Calculated properties

compound; space group; system; observed; functional; remark; result
Ag2Cu3NiSn2; Pm, #6; -4.5% [010] uniaxial strain; -; PET-OMat-S (machine-learned potential); -; volume 15.9 Å³/atom
WMo2; Fmmm, #69; -1% [010] uniaxial strain; -; PBE; -; "density of states within about 0.2 eV of the Fermi level 0.585 states/eV per atom; energy relative to the unstrained cell 1.541 meV/atom; uniaxial stress, positive in tension -3.125 GPa"
Ba2AgSb; Fm-3m, #225; (110)-plane biaxial strain: -0.5%; -; PBE; -; lowest optical phonon at the zone centre (negative if imaginary) 54.52 cm⁻¹
TeMoO6; -; two-dimensional crystal, constrained to the WMoO6 lattice; -; PBE; doubtful; work function 9.38 eV
clausthalite (PbSe); -; -; smallest direct gap 0.29 eV (rocksalt, 300 K, direct); GW (G₀W₀@LDA); -; theoretical smallest direct gap 0.435 eV
perovskite KZnF3; -; -1% [001] uniaxial strain; unstrained KZnF3 (Pm-3m): volume 13.29 Å³/atom (diffraction); PBEsol; -; volume 13.3 Å³/atom
Nb3Ga; Pm-3n, #223; constrained to the V3Ga lattice; -; r²SCAN; -; density of states within about 0.2 eV of the Fermi level 0.925 states/eV per atom
alpha-cristobalite SiO2; P4_12_12, #92; -; -; PBEsol; -; energy relative to the I4/mmm structure -14.81 meV/atom